ordered CsSn0.5Ge0.5I3 (space group P4/m) by HSE06@PBE => computed smallest direct gap 0.992 eV; vs experiment: CsSn0.5Ge0.5I3 (alloy, R3m): band gap = 1.5 eV (film, optical absorption)
zinc-blende GaSb by hybrid DFT (HSE06) => computed smallest direct gap 0.274 eV; vs experiment: band gap = 0.72 eV (zinc blende, 300 K, optical absorption)
Bi4Se3Te3 (space group C2) by DFT-PBEsol => computed smallest direct gap 0.519 eV
HfMg4SiO8 (space group C2/m) by DFT-PBE (remark: doubtful) => computed smallest direct gap 3.429 eV
rock-salt KBr by HSE06@PBE => computed smallest direct gap 5.522 eV; vs experiment: band gap = 7.3 eV (threshold of recombination-luminescence excitation)
2H-MoTe2 (space group P6_3/mmc), uniaxial strain ∥ [1-100]: +2.4% by HSE06@PBE => computed smallest direct gap 1.322 eV; vs experiment: unstrained MoTe2 (P63/mmc): smallest direct gap = 1.03 eV (room-temperature photoluminescence)
tantalum niobium oxide TaNbO5 (space group P2/m), biaxially strained by -1% in the (100) plane by DFT (LDA) => computed smallest direct gap 1.687 eV
Al3SbAs2 (space group P3m1), on the lattice of Ga3SbAs2 by PBE0 => computed smallest direct gap 1.947 eV
magnesium titanium oxide MgTiO3 (space group P4mm), at 5 GPa by PBE+U => computed smallest direct gap 3.625 eV; vs experiment: MgTiO3 (R-3) at ambient pressure: band gap = 3.7 eV (298 K)
B3 ZnO by PBE0@PBE => computed smallest direct gap 3.160 eV; vs experiment: band gap = 3.27 eV (zinc blende)
cinnabar HgTe (space group P3121) by DFT (r2SCAN) => computed smallest direct gap 1.054 eV; vs experiment: HgTe (F-43m): band gap = 0.0 eV (300 K)
ordered MoSe0.5Te1.5 (space group P-6m2), biaxially strained by -3% in the (0001) plane by DFT (r2SCAN) => computed smallest direct gap 0.649 eV
Ruddlesden-Popper SnSr2O4 (space group I4/mmm), constrained to the Sr2ZrO4 lattice by DFT-PBE => computed smallest direct gap 2.419 eV; vs experiment: unstrained SnSr2O4 (Cmce): optical gap = 4.6 eV (roughly, at an unstated temperature, by optical absorption)
ordered Ba0.5Sr0.5Mg2Bi2 (space group P-3m1) by revPBE => computed smallest direct gap 0.547 eV
CdI2-type SiS2 (space group P-3m1) by HSE06@PBE => computed smallest direct gap 2.842 eV
calcium fluoride CaF2 (space group Fm-3m), biaxially strained by -0.5% in the (111) plane by GW (G₀W₀@PBE) => computed smallest direct gap 11.27 eV; vs experiment: unstrained CaF2 (fluorite, Fm-3m): smallest direct gap = 11.7 eV (single crystal, Γ15-Γ1 interband transition, above exciton peak, reflection spectra)